Relaxed structures from a DFT study of Ag on Al's site in MgAl2O4 (Fd-3m)

They can include metastable forms and reference structures, such as a clean host or a free molecule. Learned potentials proposed many of the starting structures, and made any amorphous part.

A periodic cell (1 Ag, 23 Al, 12 Mg and 48 O atoms, charge -2), relaxed in r2SCAN:
84
Lattice="-8.0847 -4.0424 4.0424 -4.0424 4.0424 8.0847 -4.0424 8.0847 -4.0424" pbc="T T T"
Al -3.991 6.11 -1.967
Al -6.074 8.078 -1.998
O -5.941 6.171 -1.914
O -3.806 4.284 -1.753
O -9.913 3.976 -0.145
Al -8.033 4.035 -0.052
O -6.016 7.965 -0.089
Al -2.023 2.018 0.006
O -7.947 5.893 0.04
Al -6.07 6.058 0.005
O -4.198 6.226 -0.025
O -3.939 1.899 0.119
O -6.125 4.153 0.096
Mg -7.124 1.006 1.015
Mg -11.177 4.913 0.961
Mg -7.106 9.087 1.048
O -7.94 4.091 1.822
O -8.325 7.836 1.791
O -3.947 0.102 1.925
O -2.143 1.911 1.926
O -6.199 5.944 1.926
O -10.135 2.008 2.001
Al -4.046 2.017 2.027
Al -6.065 4.039 2.006
Al -8.15 6.005 1.973
O -10.091 6.073 2.047
Al -10.144 8.013 1.993
Al -10.069 0.066 2.067
O -5.951 2.123 2.128
O -4.147 3.932 2.129
O -8.15 -0.13 2.194
O -12.285 3.977 2.225
Mg -5.055 -1.014 3.082
Mg -9.045 3.166 3.093
Mg -5.086 7.069 3.062
O -8.34 5.745 3.799
O -10.349 7.837 3.813
O -8.206 -1.963 3.931
O -4.155 2.134 3.935
O -5.944 3.928 3.934
O -9.941 -0.131 3.988
Al -6.072 2.016 4.049
Al -4.04 4.038 4.041
Al -10.167 6.004 3.987
Al -8.087 -0.004 4.05
O -6.231 0.122 4.113
Al -12.193 4.036 4.105
Ag -8.071 8.03 4.077
O -7.973 1.953 4.164
O -10.318 4.091 4.198
O -12.099 5.894 4.191
O -7.853 10.37 4.286
Mg -11.125 1.006 5.009
Mg -7.088 5.052 5.05
Mg -11.092 9.087 5.033
O -8.023 0.121 5.907
O -3.934 4.148 5.948
O -10.213 5.943 5.939
O -6.173 1.897 5.964
O -12.043 4.154 6.013
Al -8.09 2.015 6.065
Al -10.133 4.037 6.072
Al -12.133 6.057 6.07
O -12.226 7.964 6.124
Al -14.135 8.079 6.064
O -10.011 2.121 6.186
O -8.204 3.927 6.193
O -14.052 6.171 6.198
O -5.965 6.183 6.173
Mg -9.058 -1.015 7.081
Mg -5.049 3.02 7.09
Mg -9.078 7.069 7.051
O -12.164 6.223 7.942
O -8.203 2.134 7.982
O -10.009 3.931 7.99
Al -10.111 2.017 8.091
Al -8.098 4.038 8.098
Al -14.106 6.109 8.147
O -10.212 0.102 8.192
O -12.019 1.899 8.2
O -6.191 4.147 8.203
O -13.9 4.282 8.33
O -10.21 1.911 9.996
Al -12.13 2.018 10.116

A periodic cell (1 Ag, 23 Al, 12 Mg and 48 O atoms, atomic moments summing to 1.9 μB), relaxed in r2SCAN:
84
Lattice="-8.0847 -4.0424 4.0424 -4.0424 4.0424 8.0847 -4.0424 8.0847 -4.0424" pbc="T T T"
Al -4.01 6.106 -1.964
Al -6.072 8.078 -2.011
O -5.936 6.164 -1.909
O -9.966 3.951 -0.115
O -4.166 6.192 -0.064
O -5.977 7.963 -0.1
Al -2.027 2.017 0.007
Al -8.062 4.036 -0.022
Al -6.069 6.057 0.006
O -3.936 1.902 0.119
O -6.16 4.152 0.112
O -7.971 5.924 0.075
Mg -7.079 1.005 1.021
Mg -11.151 5.007 0.988
Mg -7.071 9.106 1.007
O -3.939 0.1 1.919
O -2.141 1.903 1.919
O -7.969 4.121 1.882
O -6.201 5.952 1.921
O -8.27 7.897 1.94
O -10.178 1.948 1.957
Al -4.048 2.016 2.028
Al -6.066 4.037 2.023
Al -8.127 6.008 1.975
Al -10.066 0.031 2.071
O -5.954 2.127 2.136
O -4.156 3.931 2.136
O -10.044 6.125 2.098
O -8.175 -0.116 2.158
O -12.253 3.951 2.173
Mg -5.061 -1.017 3.039
Mg -5.049 7.05 3.028
Mg -9.071 3.065 3.067
O -8.207 -1.93 3.93
O -4.158 2.128 3.936
O -5.955 3.925 3.939
O -8.271 5.967 3.867
O -10.194 7.899 3.871
O -9.979 -0.115 3.964
Al -8.09 -0.006 4.048
Al -6.068 2.014 4.047
Al -4.045 4.036 4.045
Al -10.164 6.009 4.013
Ag -8.09 8.079 4.05
O -6.201 0.103 4.133
Al -12.159 4.037 4.076
O -7.973 1.917 4.167
O -10.256 4.121 4.17
O -12.064 5.926 4.167
O -5.985 8.258 4.225
O -7.909 10.191 4.229
Mg -11.119 1.005 5.058
Mg -7.067 5.035 5.072
Mg -11.131 9.106 5.069
O -8.006 0.103 5.939
O -10.215 5.951 5.94
Al -6.115 -0.044 6.025
O -6.173 1.886 5.964
O -3.939 4.149 5.955
O -12.025 4.153 5.98
Al -8.091 2.013 6.072
Al -10.114 4.037 6.073
Al -12.132 6.057 6.069
Al -14.151 8.079 6.067
O -10.003 2.126 6.185
O -8.198 3.924 6.184
O -14.048 6.164 6.2
O -5.965 6.187 6.175
O -12.239 7.961 6.16
O -7.911 8.259 6.156
Mg -9.101 -1.017 7.076
Mg -5.071 3.038 7.067
Mg -9.108 7.052 7.091
O -8.201 2.129 7.981
O -10.001 3.931 7.982
O -12.201 6.189 7.972
Al -10.111 2.015 8.091
Al -8.093 4.037 8.095
Al -14.101 6.106 8.127
O -10.221 0.1 8.199
O -12.021 1.901 8.201
O -6.182 4.148 8.201
O -10.219 1.904 9.997
Al -12.131 2.017 10.111

A periodic cell (1 Ag, 23 Al, 12 Mg and 48 O atoms, charge +2), relaxed in r2SCAN with forces of up to 0.14 eV/Å left:
84
Lattice="-8.0847 -4.0424 4.0424 -4.0424 4.0424 8.0847 -4.0424 8.0847 -4.0424" pbc="T T T"
Al -4.026 6.121 -1.948
O -5.926 6.162 -1.908
O -9.997 3.938 -0.097
O -4.151 6.166 -0.08
O -5.956 7.961 -0.105
Al -2.03 2.016 0.013
Al -8.073 4.037 -0.01
Al -6.069 6.058 0.006
O -3.933 1.905 0.114
O -6.18 4.154 0.117
O -7.986 5.951 0.093
Mg -7.052 0.999 1.022
Mg -11.138 5.062 0.999
Mg -7.038 9.133 0.98
O -3.931 0.101 1.912
O -10.217 1.906 1.922
O -2.14 1.903 1.917
O -7.987 4.134 1.912
O -6.211 5.954 1.919
Al -2.032 0.002 2.021
Al -4.048 2.015 2.028
Al -6.062 4.03 2.034
Al -8.111 5.996 1.96
O -8.189 -0.105 2.132
Al -10.049 0.01 2.088
O -5.955 2.127 2.137
O -12.235 3.94 2.141
O -4.164 3.93 2.143
O -10.006 6.167 2.133
O -8.222 7.947 2.069
Mg -5.064 -1.011 3.01
Mg -5.021 7.025 2.997
Mg -9.083 3.01 3.053
O -8.208 -1.903 3.93
O -10.006 -0.105 3.949
O -4.163 2.125 3.941
O -5.963 3.923 3.942
O -8.223 6.091 3.904
O -10.069 7.941 3.922
Al -8.09 -0.006 4.048
Al -6.066 2.015 4.042
Al -4.047 4.037 4.048
Al -10.176 5.993 4.026
Ag -8.092 8.08 4.05
O -6.174 0.093 4.148
Al -12.148 4.037 4.064
O -7.972 1.891 4.167
O -10.225 4.132 4.151
O -12.044 5.951 4.153
O -6.111 8.214 4.179
O -7.955 10.065 4.187
Mg -11.117 0.999 5.087
Mg -7.04 5.019 5.098
Mg -11.159 9.133 5.101
O -10.216 5.952 5.927
Al -6.13 -0.024 6.008
O -7.99 0.093 5.964
O -6.173 1.871 5.966
O -3.942 4.149 5.964
O -12.02 4.154 5.958
O -7.959 8.212 6.028
Al -8.096 2.015 6.073
Al -10.103 4.029 6.076
Al -12.132 6.058 6.069
O -10 2.127 6.184
O -8.195 3.923 6.176
O -14.047 6.161 6.213
O -5.965 6.2 6.174
O -12.243 7.961 6.182
Mg -5.099 3.054 7.04
Mg -9.128 -1.012 7.076
Mg -9.142 7.024 7.118
O -8.197 2.125 7.976
O -9.995 3.93 7.975
O -12.219 6.165 7.986
Al -10.111 2.014 8.092
Al -8.09 4.036 8.092
Al -14.087 6.119 8.113
O -10.227 0.099 8.207
O -12.024 1.906 8.206
O -6.175 4.15 8.198
O -10.222 1.903 9.999
Al -10.118 0.001 10.106
Al -12.127 2.016 10.109

A periodic cell (1 Ag, 23 Al, 12 Mg and 48 O atoms, charge -4), relaxed in r2SCAN with forces of up to 0.12 eV/Å left:
84
Lattice="-8.0847 -4.0424 4.0424 -4.0424 4.0424 8.0847 -4.0424 8.0847 -4.0424" pbc="T T T"
O -5.951 6.189 -1.936
Al -3.951 6.158 -1.939
O -3.702 4.437 -1.486
O -9.923 4.004 -0.176
Al -8.005 4.072 -0.13
O -6.074 7.998 -0.113
Al -1.987 1.999 0.034
O -6.094 4.166 -0.015
O -7.958 5.92 0.004
Al -6.083 6.062 -0.023
O -4.269 6.297 0.007
O -3.936 1.897 0.102
Mg -7.296 0.986 0.954
Mg -11.128 4.904 1.012
Mg -7.135 9.101 1.058
O -7.899 4.037 1.686
O -8.302 7.844 1.843
O -3.976 0.102 1.9
O -2.168 1.899 1.929
Al -6.071 4.013 1.926
O -6.198 5.905 1.862
Al -2.059 -0.01 2.039
Al -4.082 2.013 1.997
O -10.111 2.153 2.037
Al -8.13 5.981 1.993
O -10.101 6.124 2.039
Al -10.1 8.036 2.041
Al -10.042 0.05 2.092
O -5.978 2.095 2.094
O -4.161 3.921 2.089
O -12.316 4 2.211
O -8.077 -0.175 2.293
Mg -5.089 -0.998 3.062
Mg -8.993 3.327 3.147
Mg -5.258 7.08 3.162
O -8.51 5.245 3.642
O -4.173 2.139 3.914
O -5.957 3.929 3.908
O -10.251 7.838 3.851
O -8.15 -1.993 4.007
Al -6.091 2.037 4.039
Al -4.075 4.053 4.018
Al -10.157 5.971 3.992
O -9.873 -0.161 4.056
Al -8.047 -0.02 4.105
Al -12.265 4.058 4.131
O -6.198 0.145 4.156
O -7.973 1.962 4.175
O -10.456 4.024 4.243
O -12.129 5.917 4.175
Ag -7.809 7.64 4.245
O -7.833 10.268 4.296
Mg -11.174 1.003 4.891
Mg -7.127 5.212 4.994
Mg -11.075 9.1 4.994
O -3.922 4.125 5.946
O -10.258 5.914 5.92
O -7.992 0.145 5.955
O -6.162 1.92 5.984
O -12.15 4.165 6.042
Al -12.156 6.067 6.049
Al -8.099 2.043 6.055
Al -10.209 4.018 6.069
O -12.252 8.006 6.052
O -10.043 2.101 6.174
O -8.229 3.938 6.184
O -14.068 6.188 6.188
O -5.865 6.104 6.285
Mg -8.996 7.072 6.908
Mg -9.087 -1.003 7.056
Mg -5.017 3.012 7.125
O -12.107 6.323 7.852
O -8.227 2.141 7.97
O -10.054 3.926 7.979
Al -10.147 2.018 8.069
Al -8.126 4.052 8.068
O -10.244 0.102 8.167
O -12.04 1.897 8.208
O -6.199 4.125 8.219
Al -14.064 6.164 8.189
O -13.521 4.473 8.469
O -10.214 1.898 9.98
Al -10.1 -0.01 10.082
Al -12.111 1.998 10.162

A periodic cell (1 Ag, 23 Al, 12 Mg and 48 O atoms, charge -3, atomic moments summing to 0.6 μB), relaxed in r2SCAN:
84
Lattice="-8.0847 -4.0424 4.0424 -4.0424 4.0424 8.0847 -4.0424 8.0847 -4.0424" pbc="T T T"
Al -3.97 6.139 -1.962
O -5.952 6.184 -1.931
O -3.743 4.379 -1.635
O -9.926 3.987 -0.165
Al -8.021 4.039 -0.103
O -6.052 7.977 -0.104
Al -2.001 2.026 0.017
O -6.107 4.149 0.024
O -7.959 5.902 0.013
Al -6.08 6.051 -0.022
O -4.24 6.255 -0.017
O -3.933 1.909 0.113
Mg -7.166 1.026 0.993
Mg -11.162 4.914 0.977
Mg -7.128 9.084 1.059
O -7.91 4.042 1.723
O -3.959 0.109 1.909
O -2.15 1.912 1.925
O -6.205 5.92 1.883
O -8.299 7.829 1.862
Al -2.047 -0.006 2.037
Al -4.054 2.023 2.014
O -10.104 2.096 2.032
Al -6.064 4.028 1.959
Al -8.154 5.972 1.952
O -10.11 6.102 2.027
Al -10.111 8.026 2.027
Al -10.031 0.111 2.107
O -5.949 2.118 2.116
O -4.15 3.935 2.113
O -8.108 -0.12 2.236
O -12.303 3.988 2.212
Mg -5.071 -1.002 3.062
Mg -8.999 3.299 3.139
Mg -5.178 7.065 3.111
O -8.467 5.375 3.669
O -10.282 7.829 3.838
O -4.157 2.142 3.929
O -5.95 3.937 3.924
O -8.171 -1.956 3.965
O -9.9 -0.121 4.03
Al -4.059 4.054 4.034
Al -10.186 5.971 3.984
Al -8.056 0.003 4.081
O -6.2 0.141 4.14
Al -6.072 2.037 4.051
Al -12.241 4.04 4.118
O -7.963 1.969 4.174
O -10.415 4.043 4.228
O -12.126 5.902 4.179
Ag -7.912 7.649 4.239
O -7.855 10.284 4.285
Mg -11.146 1.024 4.969
Mg -7.111 5.15 5.028
Mg -11.08 9.084 5.011
O -7.998 0.141 5.937
O -10.258 5.919 5.934
O -6.159 1.91 5.978
O -12.114 4.149 6.031
O -3.931 4.148 5.951
Al -8.088 2.037 6.065
Al -10.179 4.028 6.074
Al -12.161 6.05 6.059
O -12.243 7.976 6.088
O -10.023 2.117 6.188
O -8.214 3.936 6.188
O -14.07 6.184 6.187
O -5.897 6.169 6.239
Mg -9.025 7.065 6.958
Mg -9.075 -1.001 7.067
Mg -5.027 3.016 7.112
O -12.157 6.253 7.899
O -8.209 2.142 7.981
O -10.025 3.934 7.988
Al -10.124 2.022 8.083
Al -8.104 4.054 8.079
O -10.229 0.108 8.18
O -12.025 1.909 8.205
O -6.187 4.148 8.207
Al -14.102 6.137 8.168
O -13.784 4.374 8.392
O -10.212 1.912 9.988
Al -10.102 -0.006 10.091
Al -12.12 2.025 10.136

A periodic cell (1 Ag, 23 Al, 12 Mg and 48 O atoms, charge -1, atomic moments summing to 0.9 μB), relaxed in r2SCAN:
84
Lattice="-8.0847 -4.0424 4.0424 -4.0424 4.0424 8.0847 -4.0424 8.0847 -4.0424" pbc="T T T"
Al -4.001 6.139 -1.981
Al -6.075 8.085 -2.001
O -5.943 6.18 -1.914
O -9.915 3.993 -0.141
O -4.185 6.199 -0.057
O -6.002 7.965 -0.083
Al -2.033 2.021 0.001
Al -8.04 4.036 -0.044
Al -6.069 6.057 0.006
O -3.944 1.906 0.116
O -6.135 4.15 0.095
O -7.952 5.916 0.069
Mg -7.095 1.015 1.016
Mg -11.177 4.946 0.962
Mg -7.092 9.094 1.04
O -7.943 4.08 1.83
O -3.945 0.102 1.922
O -2.148 1.913 1.919
O -6.194 5.935 1.926
O -8.279 7.855 1.92
O -10.147 1.978 1.989
Al -4.047 2.015 2.028
Al -6.062 4.03 2.013
Al -8.136 5.976 1.992
Al -10.075 0.062 2.066
O -5.947 2.118 2.136
O -4.15 3.928 2.133
O -10.075 6.094 2.065
O -8.174 -0.116 2.162
O -12.278 3.993 2.224
Mg -5.082 7.063 3.049
Mg -5.056 -1.027 3.055
Mg -9.046 3.127 3.092
O -8.318 5.756 3.819
O -8.213 -1.937 3.925
O -4.151 2.125 3.939
O -5.944 3.915 3.939
O -10.206 7.858 3.86
O -9.973 -0.116 3.968
Al -8.09 -0.006 4.049
Al -4.042 4.036 4.043
Al -10.144 5.974 4.001
Ag -8.09 8.078 4.048
O -6.207 0.104 4.129
Al -6.062 2.009 4.054
Al -12.182 4.037 4.098
O -7.967 1.925 4.173
O -10.307 4.079 4.195
O -12.066 5.919 4.185
O -5.974 8.299 4.236
O -7.862 10.401 4.278
Mg -11.123 1.015 5.043
Mg -11.097 9.094 5.047
Mg -7.078 5.029 5.06
O -8.005 0.104 5.935
O -3.939 4.158 5.945
O -10.211 5.934 5.944
Al -6.104 -0.075 6.03
O -6.164 1.877 5.974
O -12.043 4.151 6.003
Al -8.084 2.009 6.077
Al -10.124 4.03 6.076
Al -12.132 6.057 6.07
O -12.221 7.964 6.136
Al -14.14 8.085 6.063
O -10.003 2.117 6.192
O -8.198 3.915 6.195
O -14.053 6.181 6.195
O -5.974 6.195 6.166
O -7.901 8.302 6.176
Mg -9.085 -1.027 7.081
Mg -5.059 3.044 7.08
Mg -9.087 7.063 7.056
O -8.198 2.124 7.987
O -10.005 3.928 7.989
O -12.198 6.196 7.954
Al -10.111 2.015 8.091
Al -8.095 4.036 8.097
Al -14.121 6.141 8.137
O -10.217 0.102 8.193
O -12.024 1.906 8.195
O -6.194 4.157 8.2
O -10.219 1.913 9.99
Al -12.138 2.021 10.106

A periodic cell (1 Ag, 23 Al, 12 Mg and 48 O atoms, charge +1, atomic moments summing to 0.9 μB), relaxed in r2SCAN with forces of up to 0.31 eV/Å left:
84
Lattice="-8.0847 -4.0424 4.0424 -4.0424 4.0424 8.0847 -4.0424 8.0847 -4.0424" pbc="T T T"
Al -4.012 6.105 -1.955
O -5.925 6.153 -1.912
O -9.982 3.931 -0.1
O -4.151 6.171 -0.079
O -5.963 7.953 -0.109
Al -2.019 2.013 0.008
Al -8.063 4.039 -0.01
Al -6.064 6.055 0.007
O -3.929 1.904 0.112
O -6.161 4.157 0.119
O -7.976 5.943 0.088
Mg -7.057 1.001 1.021
Mg -11.133 5.033 0.997
Mg -7.043 9.115 0.99
O -3.931 0.097 1.912
O -10.2 1.926 1.941
O -2.136 1.901 1.916
O -7.97 4.14 1.911
O -6.2 5.96 1.927
Al -2.026 -0.007 2.02
Al -4.041 2.013 2.027
Al -6.055 4.035 2.033
Al -8.114 6.008 1.964
O -8.244 7.936 2.029
Al -10.022 0.016 2.069
O -5.946 2.128 2.137
O -12.238 3.931 2.145
O -4.151 3.93 2.14
O -10.011 6.143 2.111
O -8.15 -0.116 2.16
Mg -5.061 -1.011 3.024
Mg -5.009 7.038 3.017
Mg -9.077 3.036 3.056
O -8.2 -1.922 3.934
O -9.991 -0.114 3.945
O -4.153 2.125 3.94
O -5.951 3.926 3.943
O -8.241 6.082 3.903
O -10.224 7.909 3.875
Al -8.084 -0.008 4.048
Al -6.061 2.013 4.045
Al -4.036 4.034 4.049
Al -10.191 6.02 4.016
Ag -8.092 8.08 4.044
Al -12.146 4.032 4.066
O -6.177 0.097 4.152
O -7.966 1.907 4.162
O -10.227 4.142 4.153
O -12.066 5.922 4.156
O -5.947 8.247 4.221
O -7.921 10.072 4.191
Mg -11.107 0.998 5.071
Mg -7.045 5.029 5.084
Mg -11.156 9.118 5.081
O -8.013 0.101 5.936
O -10.215 5.957 5.928
Al -6.14 -0.031 6.029
O -6.176 1.882 5.965
O -12.011 4.149 5.961
O -3.929 4.139 5.965
Al -8.094 2.018 6.066
Al -10.105 4.035 6.07
Al -12.126 6.055 6.069
Al -14.147 8.077 6.068
O -7.917 8.219 6.065
O -9.999 2.129 6.178
O -8.195 3.932 6.172
O -14.037 6.156 6.208
O -5.949 6.188 6.173
O -12.24 7.961 6.178
Mg -9.11 -1.016 7.074
Mg -5.079 3.039 7.054
Mg -9.122 7.04 7.103
O -8.2 2.131 7.974
O -9.993 3.933 7.976
O -12.183 6.192 7.98
Al -10.105 2.014 8.09
Al -8.087 4.036 8.089
Al -14.057 6.096 8.121
O -10.214 0.095 8.205
O -12.009 1.896 8.207
O -6.172 4.142 8.195
O -10.211 1.899 10.001
Al -12.116 2.01 10.114

The host's own cell (MgAl2O4), relaxed in HSE06 with the lattice held:
{"group": "Fd-3m", "origin": 2, "cell": {"a": 8.085}, "sites": [["Al", "16d", 0, 0, 0.5], ["Mg", "8a", 0.125, 0.125, 0.125], ["O", "32e", 0.0136, 0.0136, 0.7364]]}

A periodic cell (1 Ag, 23 Al, 12 Mg and 48 O atoms, charge +2), relaxed in HSE06 with forces of up to 0.27 eV/Å left:
84
Lattice="-8.0847 -4.0424 4.0424 -4.0424 4.0424 8.0847 -4.0424 8.0847 -4.0424" pbc="T T T"
Al -4.031 6.121 -1.949
O -5.927 6.163 -1.908
O -9.997 3.934 -0.096
O -4.152 6.165 -0.087
O -5.956 7.96 -0.106
Al -2.029 2.016 0.013
Al -8.074 4.037 -0.009
Al -6.069 6.057 0.006
O -3.932 1.905 0.116
O -6.181 4.155 0.119
O -7.985 5.95 0.099
Mg -7.054 0.999 1.022
Mg -11.136 5.062 1.002
Mg -7.035 9.136 0.975
O -3.931 0.1 1.912
O -10.222 1.902 1.917
O -2.14 1.903 1.916
O -7.988 4.138 1.913
O -6.211 5.952 1.92
Al -2.032 0.003 2.02
Al -4.047 2.015 2.028
Al -6.062 4.027 2.034
Al -8.107 5.993 1.961
O -8.194 -0.104 2.134
Al -10.048 0.008 2.09
O -5.955 2.127 2.137
O -12.234 3.934 2.141
O -4.164 3.931 2.143
O -10.001 6.17 2.138
O -8.212 7.953 2.091
Mg -5.063 -1.011 3.012
Mg -5.016 7.022 2.994
Mg -9.086 3.011 3.053
O -8.208 -1.905 3.93
O -10.004 -0.104 3.944
O -4.162 2.125 3.939
O -5.963 3.923 3.942
O -8.217 6.12 3.919
O -10.049 7.952 3.926
Al -8.09 -0.006 4.048
Al -6.066 2.015 4.04
Al -4.047 4.036 4.048
Al -10.177 5.994 4.031
Al -12.148 4.036 4.064
O -10.225 4.138 4.15
Ag -8.095 8.082 4.051
O -6.175 0.092 4.153
O -7.971 1.892 4.167
O -12.039 5.95 4.153
O -6.133 8.204 4.17
O -7.962 10.038 4.176
Mg -11.116 0.999 5.085
Mg -7.037 5.015 5.102
Mg -11.164 9.136 5.104
O -10.218 5.952 5.927
Al -6.131 -0.02 6.007
O -7.985 0.092 5.962
O -6.173 1.871 5.964
O -3.942 4.15 5.964
O -12.019 4.155 5.957
O -7.966 8.204 6.007
Al -8.097 2.015 6.073
Al -10.103 4.027 6.076
Al -12.132 6.057 6.069
O -10 2.127 6.183
O -8.196 3.922 6.175
O -14.047 6.163 6.213
O -5.964 6.201 6.174
O -12.245 7.96 6.182
Mg -5.102 3.058 7.037
Mg -9.126 -1.011 7.075
Mg -9.145 7.021 7.123
O -8.199 2.124 7.976
O -9.996 3.93 7.974
O -12.225 6.165 7.986
Al -10.111 2.015 8.091
Al -8.091 4.036 8.091
Al -14.087 6.121 8.109
O -10.226 0.099 8.207
O -12.023 1.905 8.206
O -6.175 4.15 8.197
O -10.221 1.903 9.999
Al -10.118 0.003 10.105
Al -12.125 2.015 10.109

A periodic cell (1 Ag, 23 Al, 12 Mg and 48 O atoms, charge +1, net moment 1 μB), relaxed in HSE06 with forces of up to 0.35 eV/Å left:
84
Lattice="-8.0847 -4.0424 4.0424 -4.0424 4.0424 8.0847 -4.0424 8.0847 -4.0424" pbc="T T T"
Al -4.015 6.103 -1.959
O -5.927 6.154 -1.912
O -9.982 3.926 -0.098
O -4.15 6.169 -0.084
O -5.961 7.953 -0.109
Al -2.02 2.014 0.006
Al -8.064 4.039 -0.01
Al -6.063 6.056 0.006
O -3.928 1.905 0.112
O -6.162 4.158 0.118
O -7.975 5.944 0.094
Mg -7.057 1.001 1.021
Mg -11.132 5.034 0.998
Mg -7.044 9.115 0.992
O -3.93 0.098 1.912
O -10.204 1.924 1.938
O -2.135 1.9 1.914
O -7.971 4.142 1.911
O -6.198 5.959 1.926
Al -2.027 -0.007 2.02
Al -4.04 2.014 2.026
Al -6.056 4.035 2.032
Al -8.109 6.009 1.969
Al -10.025 0.013 2.064
O -5.946 2.129 2.139
O -12.239 3.928 2.143
O -4.152 3.929 2.142
O -10.006 6.145 2.114
O -8.236 7.943 2.065
O -8.155 -0.115 2.161
Mg -5.061 -1.012 3.025
Mg -5.007 7.037 3.017
Mg -9.078 3.035 3.055
O -8.201 -1.922 3.935
O -9.991 -0.112 3.939
O -4.153 2.123 3.94
O -5.95 3.926 3.942
O -8.235 6.108 3.911
O -10.209 7.912 3.881
Al -8.084 -0.007 4.047
Al -6.062 2.013 4.046
Al -10.188 6.022 4.02
Ag -8.092 8.079 4.043
Al -12.144 4.031 4.064
Al -4.035 4.033 4.05
O -6.176 0.097 4.159
O -7.965 1.907 4.162
O -10.226 4.145 4.151
O -12.062 5.921 4.156
O -5.962 8.243 4.216
O -7.929 10.045 4.185
Mg -11.106 0.997 5.071
Mg -7.045 5.03 5.083
Mg -11.159 9.119 5.08
O -8.009 0.101 5.934
O -10.217 5.956 5.93
Al -6.138 -0.028 6.034
O -6.177 1.882 5.965
O -3.929 4.139 5.966
O -12.01 4.15 5.959
O -7.928 8.211 6.028
Al -8.094 2.018 6.066
Al -10.104 4.036 6.068
Al -12.126 6.056 6.069
Al -14.148 8.076 6.07
O -9.998 2.131 6.179
O -8.195 3.931 6.172
O -14.034 6.156 6.208
O -5.948 6.187 6.172
O -12.242 7.963 6.179
Mg -9.109 -1.015 7.074
Mg -5.079 3.038 7.055
Mg -9.122 7.04 7.101
O -8.202 2.133 7.972
O -9.994 3.932 7.974
O -12.188 6.192 7.982
Al -10.105 2.014 8.09
Al -8.088 4.037 8.088
Al -14.061 6.092 8.118
O -10.214 0.096 8.207
O -12.007 1.895 8.209
O -6.173 4.144 8.195
O -10.211 1.897 10.001
Al -12.115 2.01 10.115

A periodic cell (1 Ag, 23 Al, 12 Mg and 48 O atoms, net moment 2 μB), relaxed in HSE06 with forces of up to 0.15 eV/Å left:
84
Lattice="-8.0847 -4.0424 4.0424 -4.0424 4.0424 8.0847 -4.0424 8.0847 -4.0424" pbc="T T T"
Al -4.013 6.107 -1.961
Al -6.071 8.08 -2.012
O -5.939 6.165 -1.911
O -9.966 3.949 -0.116
O -4.167 6.191 -0.064
O -5.977 7.961 -0.102
Al -2.028 2.017 0.008
Al -8.064 4.036 -0.02
Al -6.068 6.058 0.006
O -3.937 1.901 0.119
O -6.161 4.154 0.114
O -7.97 5.923 0.077
Mg -7.081 1.006 1.02
Mg -11.15 5.007 0.988
Mg -7.072 9.104 1.003
O -3.938 0.1 1.918
O -2.142 1.904 1.919
O -7.968 4.124 1.883
O -6.199 5.95 1.923
O -10.182 1.947 1.957
Al -4.047 2.015 2.027
Al -6.066 4.035 2.024
Al -8.125 6.009 1.974
O -8.266 7.901 1.957
Al -10.065 0.033 2.074
O -5.952 2.126 2.136
O -4.157 3.93 2.137
O -10.041 6.124 2.097
O -8.177 -0.116 2.16
O -12.254 3.949 2.171
Mg -5.062 -1.018 3.04
Mg -5.044 7.054 3.03
Mg -9.073 3.065 3.066
O -8.21 -1.93 3.929
O -4.159 2.13 3.935
O -5.953 3.923 3.939
O -8.267 5.981 3.87
O -10.182 7.901 3.872
O -9.977 -0.116 3.963
Al -8.09 -0.006 4.049
Al -6.068 2.012 4.047
Al -4.044 4.037 4.046
Al -10.163 6.009 4.011
Ag -8.09 8.078 4.046
O -6.202 0.103 4.135
Al -12.159 4.035 4.074
O -7.971 1.918 4.167
O -10.256 4.125 4.171
O -12.059 5.922 4.169
O -5.999 8.256 4.225
O -7.912 10.175 4.228
Mg -11.118 1.005 5.058
Mg -7.067 5.031 5.071
Mg -11.136 9.104 5.066
O -8.002 0.103 5.937
O -10.216 5.95 5.937
Al -6.114 -0.046 6.023
O -6.173 1.884 5.965
O -3.938 4.149 5.956
O -12.025 4.155 5.976
Al -8.092 2.013 6.07
Al -10.115 4.036 6.073
Al -12.133 6.058 6.07
Al -14.149 8.079 6.067
O -7.913 8.257 6.14
O -10.002 2.127 6.186
O -8.2 3.923 6.184
O -14.05 6.164 6.201
O -5.965 6.188 6.175
O -12.239 7.961 6.162
Mg -9.098 -1.018 7.078
Mg -5.069 3.041 7.069
Mg -9.108 7.054 7.093
O -8.203 2.129 7.978
O -10.001 3.93 7.982
O -12.204 6.192 7.971
Al -10.111 2.015 8.091
Al -8.093 4.036 8.094
Al -14.1 6.107 8.127
O -10.22 0.1 8.2
O -12.02 1.902 8.203
O -6.183 4.148 8.2
O -10.22 1.903 9.996
Al -12.13 2.017 10.111
